Calculations on tetragonal LaZn3In (I4mm, #107) with optB88-vdW yield a bulk modulus K of 70 GPa.
Calculations on Hf3SSe4Te (P3m1) (+1% uniaxial strain along [11-20], other dimensions held) with HSE06+D3(BJ) yield a density of states within about 0.2 eV of the Fermi energy of 0.108 states/eV per atom, a ΔE vs. the undeformed cell of 0.952 meV per atom and a uniaxial normal stress (compression negative) of 1.240 GPa.
With DFT (PBEsol), we obtain for orthorhombic InAl2Sb3 (Imm2, #44) a conduction-band effective mass of 0.05 mₑ.
With hybrid DFT (HSE06), we obtain for SiPtO4 (I41md) a computed minimum direct band gap of 3.191 eV.
Calculations on orthorhombic ordered In0.8Al0.2P0.2As0.8 (Imm2, #44) with PET-OMat-S (machine-learned potential) yield a modulus of rigidity (Hill average) of 28.68 GPa, a VRH Young's modulus of 73.05 GPa, a Poisson's ratio νH in the Hill approximation of 0.274, a calculated Vickers hardness (empirical relation) of 4.330 GPa, a polycrystalline P-wave velocity of 4.329 km/s and an isotropic aggregate VS of 2.416 km/s.
With optB86b-vdW, we obtain for tetragonal CaIrSn (P4/nmm, #129) a density of states within about 0.2 eV of the Fermi energy of 0.489 states/eV per atom.
Calculations on monoclinic CuNbO3 (C2/m, #12) (-1.5% (100) biaxial strain) with DD-RSH-CAM yield a computed minimum direct band gap of 3.104 eV. Experimentally, unstrained CuNbO3 (C2/m) has a smallest direct gap of 2.09 eV (powder, diffuse reflectance).
With GAM, we obtain for tetragonal ordered Ta0.5Nb0.5CoSi (P-4m2, #115) a highest Γ-point phonon frequency of the simulation cell of 391.0 1/cm and a mixing energy relative to NbCoSi and TaCoSi in the F-43m structure of -0.279 meV per atom.
Calculations on tetragonal Ag4RhNi (I422, #97) with optB86b-vdW yield a magnetic moment of 0.17 μB per atom.
Calculations on monoclinic Ta5Ge (P2/m, #10) with DFT (r2SCAN) yield a density of states within about 0.4 eV of the Fermi energy of 0.727 states/eV per atom.
Calculations on cubic FeRhCoSi (F-43m, #216) with DFT (r2SCAN) yield a formation energy from the elements of -0.44 eV per atom.
With hybrid DFT (HSE06), we obtain for trigonal Ta2V2CN3 (P3m1, #156) a computed E_gap of 0.00 eV.
Calculations on cubic Co4Ti3Ni (Im-3m, #229) with DFT (PBEsol) yield a density of states within about 0.2 eV of the Fermi energy of 0.970 states/eV per atom, a spin polarization near the Fermi level of -22.86 %, a modulus of rigidity (Hill average) of 55.94 GPa, a VRH Young's modulus of 153.9 GPa, a c11 of 233.8 GPa and a c12 of 193.8 GPa.
Calculations on orthorhombic Ba2Ir2CoRhB4 (C222, #21) with PET-OMat-S (machine-learned potential) yield a V/N of 17.4 Å³/atom.
With DD-r²SCANH, we obtain for rhombohedral RbScSe2 (R-3m, #166) a computed E_gap of 2.86 eV.
Calculations on hexagonal Fe3PbSn2 (P6/mmm, #191) with DFT (r2SCAN) (remark: not the ground state; doubtful) yield a lowest zone-center optical phonon frequency (negative if imaginary) of 61.94 1/cm.
Calculations on RhNi2Zn3 (P4/mmm) with DFT (PBEsol) yield a formation energy from the elements of -0.31 eV per atom.
With DFT (PBEsol), we obtain for AuCd-type NbPt a lowest zone-center optical phonon frequency (negative if imaginary) of 89.71 1/cm.
With vdW-DF, we obtain for cubic KTlGeCl6 (F-43m, #216) a lowest zone-center optical phonon frequency (negative if imaginary) of 24.47 1/cm.
With optB88-vdW, we obtain for orthorhombic Ti3Ag5 (Amm2, #38) a magnetic moment of 0.31 μB per atom.
With rVV10, we obtain for trigonal SrPbCu2O2Te2 (P3m1, #156) a computed E_gap of 0.00 eV.
With DFT (PBEsol), we obtain for trigonal ordered Ga0.5Al0.5N (P3m1, #156) a hole effective mass (harmonic mean over directions) of 0.685 mₑ.
With DFT (r2SCAN), we obtain for monoclinic SrPb2O2Cl2 (C2/m, #12) a conduction-band effective mass of 0.58 mₑ.
Calculations on FrRbAg2Te2 (P-3m1) (+3.38% shear strain between [11-20] and [1-100]) with DFT (PBEsol) yield a ΔE vs. the undeformed cell of 2.287 meV per atom and a shearing stress of 0.614 GPa.
Calculations on monoclinic SrOBr (C2/m, #12) with rVV10 (remark: without LO-TO splitting) yield an ω_max(Γ) of 775 1/cm.
With MACE-MPA-0 (machine-learned potential), we obtain for tetragonal Ca4AsS2Cl (I4/mmm, #139) a modulus of rigidity (Hill average) of 32.88 GPa, a VRH Young's modulus of 81.11 GPa, a c11 of 116.4 GPa, a c12 of 25.10 GPa, a c13 of 20.94 GPa and a c33 of 92.91 GPa.
Calculations on hexagonal Sc3Pb (P63/mmc, #194) with PET-OMat-S (machine-learned potential) yield a c44 of 38.07 GPa, a Poisson's ratio νH in the Hill approximation of 0.258, a polycrystalline P-wave velocity of 4.104 km/s, an isotropic aggregate VS of 2.344 km/s and an elastic Debye temperature θD of 269.6 K.
Calculations on orthorhombic YLuO3 (Pnma, #62) (+3% (001) biaxial strain) with DFT (PBEsol) (remark: without LO-TO splitting) yield an ω_max(Γ) of 625 1/cm.
With DFT (r2SCAN), we obtain for rhombohedral ordered Mg0.4Hg0.4Zn0.2S (R3m, #160) (-0.75% (11-20) biaxial strain) a lowest zone-center optical phonon frequency (negative if imaginary) of 18.00 1/cm.
Calculations on cubic SnTe (uniaxial strain ε = +2% along [110]) with DFT (r2SCAN) yield a ΔE vs. the undeformed cell of 2.261 meV per atom and a uniaxial normal stress (compression negative) of 1.122 GPa.
Calculations on cubic RhPtAs (F-43m, #216) with vdW-DF3-opt1 (remark: without LO-TO splitting) yield an ω_max(Γ) of 211 1/cm.
With DFT (r2SCAN), we obtain for orthorhombic Ag2ZnPbS2Te2 (Fmm2, #42) a V/N of 27.7 Å³/atom.